Computed values

Calculations on SnAuAg2 [P3m1, trigonal] (+0.5% equibiaxial strain in (0001)) with vdW-DF-cx yield a mean Fermi velocity of 11.35 10⁵ m/s, an energy relative to the unstrained cell of 0.524 meV/atom and a mean in-plane stress, positive in tension of 0.607 GPa.
With DFT (PBE), we obtain for SnEuN2 [P3m1, trigonal] (-0.8% equibiaxial strain in (0001)) a mean Fermi velocity of 0.858 10⁵ m/s, a largest spin moment on one atom of 6.346 μB, an energy relative to the unstrained cell of 0.868 meV/atom and a mean in-plane stress, positive in tension of -0.817 GPa.
Calculations on rhodium metal [P63/mmc, hexagonal] with PBE+SOC (remark: doubtful) yield a mean Fermi velocity of 4.125 10⁵ m/s.
Calculations on L11 CuPt (+1% equibiaxial strain in (0001)) with DFT (r2SCAN) yield a mean Fermi velocity of 7.720 10⁵ m/s, an energy relative to the unstrained cell of 2.701 meV/atom and a mean in-plane stress, positive in tension of 3.609 GPa.
With LDA+SOC, we obtain for nickel(II) selenide [P42/mmc, tetragonal] a mean Fermi velocity of 1.911 10⁵ m/s.
Calculations on simple cubic Bi [Pm-3m] with DFT (PBE) (remark: doubtful) yield a mean Fermi velocity of 15.87 10⁵ m/s.
Calculations on infinite-layer SrCuO2 [P4/mmm] with DFT (r2SCAN) yield a mean Fermi velocity of 7.075 10⁵ m/s.
With DFT (LDA), we obtain for manganese bismuth [P63/mmc, hexagonal] a mean Fermi velocity of 3.484 10⁵ m/s, a spin polarisation near the Fermi level of -22.55 % and a largest spin moment on one atom of 2.961 μB. Experiment gives it an ordered moment of 3.9 μB (for Mn, at 5 K, by neutron diffraction, on a single crystal).